Calculated properties

[r2SCAN+rVV10] SnPb2S2Se [I4mm]: volume per atom = 26.6 Å³ per atom
[rev-vdW-DF2] MoZrSe4 [P-6m2], at 6 GPa: volume per atom = 20.4 Å³ per atom
[GGA-PBE] GeSi2 [P3m1], -1% uniaxial strain along [0001]: volume per atom = 21.4 Å³ per atom
[GGA-PBE] Al4Ni3Pt [Pm]: volume per atom = 13.0 Å³ per atom
[GFN1-xTB (tight binding)] MoWS4 [P-6m2], +1.5% uniaxial strain along [0001] (remark: doubtful: it relaxed to a cell whose proportions differ from the given one's by over 8%): volume per atom = 17.5 Å³ per atom
[GGA-PBEsol] epsilon-NbN [P63/mmc]: volume per atom = 10.5 Å³ per atom [experiment: NbN (Fm-3m): volume 10.50 Å³/atom (diffraction)]
[Stillinger-Weber (force field)] Hg5Se2Te3 [R3m]: volume per atom = 31.4 Å³ per atom
[PBE+D3(BJ)] HfTe2 [P-3m1]: volume per atom = 28.4 Å³ per atom
[rVV10] PbGeO2 [P4/nmm]: volume per atom = 18.1 Å³ per atom
[GGA-PBEsol] Cs2Ni3P2I2 [Fmm2], at 2 GPa: volume per atom = 25.5 Å³ per atom
[GGA-PBEsol] Ni2ThGe2 [P4/nmm]: volume per atom = 16.2 Å³ per atom
[r²SCAN] W2C [P-31m], -1.2% biaxial strain in the (10-10) plane: volume per atom = 12.4 Å³ per atom